Fe$_{2}$PtNi$_{9}$ (space group Cmmm) by DFT (PBEsol) → E$_{form}$ -0.06 eV atom⁻¹
NaBiTi$_{2}$O$_{6}$ (space group R3) by DFT (r2SCAN) → E$_{form}$ -2.64 eV atom⁻¹
HgZn3S2Te2 (space group P3m1), -3% biaxial strain in the (0001) plane, other dimensions held by DFT (PBEsol) → mean nearest-neighbour (NN) spacing 2.408 Å, distance from tellurium to the closest atom in its first coordination shell 2.535 Å, longest Te–X distance (X = first-shell neighbor) 2.730 Å
MnFe$_{3}$Ni$_{12}$ (space group P4/mmm) by SevenNet-0 (machine-learned potential) → modulus of rigidity (Hill average) 56.86 GPa, isotropic Young's modulus in the Voigt–Reuss–Hill (VRH) scheme 154.0 GPa, c$_{11}$ 225.0 GPa, c$_{12}$ 151.7 GPa, c$_{13}$ 152.3 GPa, c$_{33}$ 222.5 GPa
Co$_{2}$PdPtCu$_{4}$ (space group P4mm), in the Co$_{2}$NiPtCu$_{4}$ lattice by DFT (PBE) → mean nearest-neighbour (NN) spacing 2.525 Å, mean bond length between the Pd site and its 12 nearest neighbours 2.620 Å
dolomite-type BaB2TiO6 (space group R-3) by r2SCAN0 → calculated min. direct gap 5.391 eV
wurtzite HgTe by Stillinger-Weber (force field) → volume 33.7 A^3/atom [experiment: HgTe (F-43m): volume = 33.50 Å³/atom (diffraction)]
ZrV$_{3}$N$_{4}$ (space group Cmmm) by DFT (PBEsol) (remark: not the ground state) → total magnetic moment per atom 0.13 μB/atom
Zr$_{11}$VO$_{24}$ (space group Pmm2) by HSEsol → total magnetic moment per atom 0.03 μB/atom
NaCd$_{4}$P$_{3}$ (space group R-3m) by PBE0 → calculated band gap 1.29 eV [experiment: NaCd4P3 (R-3m): band gap = 1.0 eV (nanostructure, diffuse reflectance)]
ZnS (space group P6$_{3}$mc), ε$_{biax}$ = +3% in the (0001) plane by DFT (PBEsol) → volume 20.0 A^3/atom [experiment: unstrained ZnS (8-layer polytype, P63mc): volume = 19.71 Å³/atom (diffraction)]
TaW2N3 (space group R32), +1% biaxial strain in the (0001) plane by DFT (r2SCAN) → strain perpendicular to the (0001) plane -0.652 %
Cd$_{4}$SSe$_{3}$ (space group Cm) by DFT (PBEsol) → volume 27.1 A^3/atom
TbRhSi$_{3}$ (space group I4mm) by DFT (PBEsol) → total magnetic moment per atom 1.16 μB/atom
NaCl-type ZrAs by DFT (PBE) → calculated band gap 0.00 eV [experiment: ZrAs (P63/mmc): band gap = 0 eV (metallic, no gap)]
MgLu2O4 (space group I4/mmm) by SevenNet-l3i5 (machine-learned potential) → E$_{form}$ -3.07 eV atom⁻¹
LiCuS (space group P6$_{3}$/mmc), under biaxial strain of +3% in the (0001) plane, other dimensions fixed by DFT (r2SCAN) → electron effective mass 0.19 m_e
hawleyite (CdS), uniaxially strained by +1% along [111] by AM05 (remark: without LO-TO splitting) → highest phonon wavenumber at q = 0 (without LO–TO splitting) 234 cm-1 [experiment: CdS (F-43m): highest zone-centre phonon = 246 cm⁻¹ (film, 4.1 nm, 100 K, in situ resonant Raman)]
hexagonal BaTiO$_{3}$ (space group P6$_{3}$/mmc), +6.75% shear deformation between [0001] and [1-100] by vdW-DF-C09 → calculated band gap 1.76 eV [experiment: unstrained BaTiO3 (perovskite, P4mm): band gap = 3.3 eV (approximate)]
Sn$_{2}$ZrTiO$_{6}$ (space group P4mm) by DFT (PBE) (remark: doubtful: it includes the strain energy of another functional's geometry) → total energy with respect to the P4/mmm structure -110.2 meV atom⁻¹
HfZr$_{3}$N$_{4}$ (space group C2/m), uniaxially strained by +1.2% along [100] by DFT (PBEsol) → volume 11.8 A^3/atom
3R-MoSSe, ε$_{biax}$ = -3% in the (0001) plane by r2SCAN+D3(BJ) → volume 18.2 A^3/atom
Ti2N2O (space group Cmc21) by SevenNet-0+D3(BJ) (machine-learned potential) → bulk modulus B$_{0}$ 38 GPa
Zn$_{3}$MoN$_{4}$ (space group P2$_{1}$) by PET-OMAD-S (machine-learned potential) → bulk modulus B$_{0}$ 122 GPa